{"formula": "Al3Ga2As3Sb2", "sg": "Cm", "case": "neutral vacant Sb site (Va_Sb) (next to 4 Al), 30-atom cell, from the pure elements", "xc": "PBE+D3(BJ)", "remark": "doubtful: it includes the strain energy of another functional's geometry", "E_f [eV]": 2.76}
{"formula": "SnSi2Ge3", "sg": "P3m1", "case": "neutral vacant Ge site (Va_Ge) (next to 4 Si), 24-atom cell, from the pure elements", "xc": "DFT (PBE)", "E_f [eV]": 2.30}
{"formula": "alpha-germanium(II) sulfide", "measured": "hole mass = 2.44 m_e (orthorhombic layered, along c, 77 K, ARPES)", "xc": "GLLB-SC", "remark": "doubtful", "orientationally averaged effective hole mass (harmonic average) [mₑ]": 0.580}
{"formula": "α-tin(II) oxide", "case": "nanosheet, 3 layers", "xc": "PBE+D3(BJ)", "cleavage energy E_cl [J/m²]": 0.58}
{"formula": "Co3IrRu", "sg": "I4mm", "xc": "DFT (PBEsol)", "average DOS within approximately ±0.2 eV of the Fermi level [states/eV per atom]": 1.264, "spin polarisation of the electronic states near the Fermi level [%]": -23.52, "largest local magnetic moment (spin contribution) [μ_B]": 1.672}
{"formula": "ZrPtSe3Te", "sg": "Cm", "xc": "PBE+D3(BJ)", "average interlayer distance d [Å]": 6.244}
{"formula": "B6N5P", "sg": "R3", "case": "O replacing N (O_N) (site 2 of 3), 1 in 20", "xc": "DFT (r2SCAN)", "remark": "doubtful", "largest local magnetic moment (spin contribution) [μ_B]": 0.422}
{"formula": "hexagonal gadolinium trichloride", "case": "(0001) surface, 4.1 Å film", "xc": "DFT (PBE)", "surface energy σ [J/m²]": 0.00}
{"formula": "TaHfTe4", "sg": "P2/m", "xc": "r2SCAN+rVV10", "remark": "doubtful: it includes the strain energy of another functional's geometry", "ΔE_f [eV per atom]": -0.66}
{"formula": "TiSn2S4Se2", "sg": "C2/m", "case": "sheet, 1 layer", "xc": "PBE+D3(BJ)", "mean nearest-neighbour (NN) spacing [Å]": 2.535, "z_max − z_min of the atomic positions [Å]": 3.212, "lattice parameter along the a axis [Å]": 3.597, "b lattice parameter [Å]": 19.05}
{"formula": "indium(II) sulfide", "sg": "P63/mmc", "case": "nanosheet, 1 layer", "measured": "bulk InS (orthorhombic, Pnnm): band gap = 1.9 eV", "xc": "r2SCAN+D4", "calculated band gap [eV]": 2.34}
{"formula": "InNbScC", "sg": "P63mc", "case": "(10-10) surface, 8.4 Å film", "xc": "DFT (PBE)", "mean nearest-neighbour (NN) spacing [Å]": 2.389, "slab thickness between the outermost nuclei [Å]": 7.691, "shortest interatomic distance [Å]": 2.085}